compound, space group, system, method, remark, theoretical band gap [eV], lab value
post-perovskite MgGeO3, Cmcm, -1% biaxial strain in the (001) plane, HSE06, -, 4.91, "unstrained MgGeO3 (Pbca): optical gap = 5.68 eV (polycrystal, 295 K, diffuse reflectance)"
LuMn6Se8, "Fm-3m, no. 225", uniaxially strained by +2% along [111], HSE06, not the ground state, 0.00, -
NiAl5, "P-3m1, no. 164", -, MS0, -, 0.00, -
Cs2CrBr6, "Fm-3m, no. 225", uniaxially strained by +3% along [110], r²SCAN+SOC, -, 0.00, -
Y3Ni4Ge4, Immm, -, OFR2, -, 0.00, -
In3GeBi, "P21/m, no. 11", -, LDA, -, 0.00, -
SrGeV2O8, "P-3, no. 147", -, HSE06, -, 4.75, -
Te2SeSO8, "Cm, no. 8", "+1% [010] uniaxial strain, lateral dimensions fixed", HSE06, -, 4.01, -